Simulation summary

rev-vdW-DF2 run on CuSiO₃·H₂O dioptase finished: lattice constant a = 14.663 Å, lattice constant c = 7.798 Å; vs observed: a = 14.61, c = 7.8 Å (dioptase (phenacite type))
RPA run on galena (lead sulfide), on the r2SCAN+rVV10 structure finished: energy of formation = -0.64 eV/atom; vs observed: formation enthalpy = -24 kcal/mol (galena, 298 K)
MS2 run on rutile tin dioxide finished: energy of formation = -1.72 eV/atom; vs observed: formation enthalpy = -580.2 kJ/mol
revTPSS run on NaV₂O₄ (C2/c) (remark: in its own antiferromagnetic order) finished: net moment = 0.00 μB/atom
AM05 run on Heusler Ru2HfSn (Fm-3m) finished: lattice constant a = 6.359 Å
r2SCAN run on thorium sesquisulfide (Th₂S₃) (Pnma) finished: volume = 23.5 Å³/atom; vs observed: volume = 23.61 Å³/atom (diffraction)
r2SCAN run on InPS4 (I-4) finished: volume = 25.0 Å³/atom; vs observed: volume = 23.87 Å³/atom (diffraction)
HSE06+D3 run on alpha-Li2IrO3 (C2/m) finished: spin moment of Ir = 0.58 μB; vs observed: ordered moment = 0.4 μB (for Ir, 5.9 K, neutron powder diffraction)
rVV10 run on thorium dioxide (ThO₂) (Fm-3m) finished: volume = 15.1 Å³/atom; vs observed: volume = 14.63 Å³/atom (diffraction)
r2SCANh run on rutile-type nickel fluoride finished: calculated band gap = 5.06 eV; vs observed: band gap = 9.0 eV
r2SCAN+rVV10 with independent particles and HSE06's gap run on bismuthinite (Bi2S3) (Pnma), on the r2SCAN+rVV10 structure (remark: at long wavelengths) finished: refractive index = 3.43, birefringence = 0.284
r2SCAN+rVV10 run on indium(III) telluride (In₂Te₃) (Imm2) finished: static permittivity = 12.8; vs observed: In2Te3 (F-43m): static permittivity = 16 (298 K)